Ge1 O4 Zn3 in No. 160, neutral Zn-site vacancy (VZn) (site 3 of 3), 32-atom cell
functional: rev-vdW-DF2
remark: doubtful: the cells may differ in a second way, such as a distortion that only some of them made, so their differences needn't come from the stated change
calculated largest energy gap near the Fermi level: 0.805 eV
calculated E_LUMO − E_HOMO: 0.805 eV

stishovite (SiO2) in No. 136, P substitutional on O (PO), 1 in 16
functional: SevenNet-0 (machine-learned potential)
substitution energy E_sub: 9.62 eV

wurtzite GaN in P63mc, Al substituting for Ga, 1 in 24
functional: HSE06@PBE
calculated largest energy gap near the Fermi level: 3.302 eV
calculated E_LUMO − E_HOMO: 3.302 eV
measured: undoped GaN (P63mc): band gap 3.3 eV (298 K)

Cd1 Hg1 Te3 Zn1 (010) surface in No. 44, 4.5 Å film
functional: PET-OMat-S (machine-learned potential)
surface energy γ: 0.13 J/m²

Ga6 S3 Se1 Te2, free-standing 2D crystal
functional: DFT (PBEsol)
remark: doubtful: it includes the strain energy of another functional's geometry
formation energy: -0.48 eV/atom

Mg1 Sb2 Sn1 in No. 160, neutral Sn-site vacancy (VSn), 28-atom cell, from the pure elements
functional: DFT (PBEsol)
formation energy: 1.17 eV

NbWTe4 in Cm, I substituting for Te (site 2 of 4), 1 in 24
functional: r2SCAN+rVV10
remark: doubtful: the average over energy may be far from the value at the Fermi level itself, and can even change the other way
near-Fermi-level density of states (DOS, window half-width ≈ 0.4 eV): 0.414 states/eV per atom

Al1 Ga1 O3 in No. 161
functional: HSE06@PBE
calculated band-gap energy: 5.31 eV
measured: Al1 Ga1 O3 (alloy, R-3c): band gap 6.45 eV (film, XPS energy-loss onset)

cubic AlP
functional: GLLB-SC
calculated lowest direct band-gap energy E_dir: 4.609 eV
measured: smallest direct gap 3.6 eV (298 K)

Mg1 O6 Zn5 in No. 8
functional: PBE0@PBE
calculated largest energy gap near the Fermi level: 3.557 eV
calculated E_LUMO − E_HOMO: 3.557 eV

Mo
functional: r2SCAN meta-GGA
near-Fermi-level density of states (DOS, window half-width ≈ 0.4 eV): 0.576 states/eV per atom
Drude ħω_p (rms average over x, y and z): 8.843 eV
ρ × λ (directional average): 6.116 10⁻¹⁶ Ω m²
measured: plasma energy 7.2 eV (295 K, Drude fit); Mo (Im-3m): product of resistivity and mean free path 6.2 10⁻¹⁶ Ω m² (film, 295 K, by Fuchs' model, Fuchs-Sondheimer fit of resistivity against thickness)

H1 La1 S1 (100) surface in No. 129, 12.2 Å film
functional: DFT (PBE)
surface energy γ: 0.90 J/m²

CrPtSe4 in P-3m1, Sb substituting for Se (next to 3 Cr), 1 in 16
functional: rev-vdW-DF2
substitution energy E_sub: 0.87 eV

Al5 Ga1 P6 in No. 8, neutral Al-site vacancy (VAl) (site 1 of 5), 36-atom cell
functional: HSE06 hybrid DFT
calculated largest energy gap near the Fermi level: 1.614 eV
calculated E_LUMO − E_HOMO: 0.836 eV
total spin moment m_s of the cell: 3 μB
highest spin moment of any atom: 0.287 μB

Cl1 I1 Pb1, free-standing 2D crystal
functional: r2SCAN meta-GGA
mean 2D Young's modulus: 13.80 N/m

In2PAs in Cm
functional: PET-OMAD-S (machine-learned potential)
V/N: 26.8 Å3/atom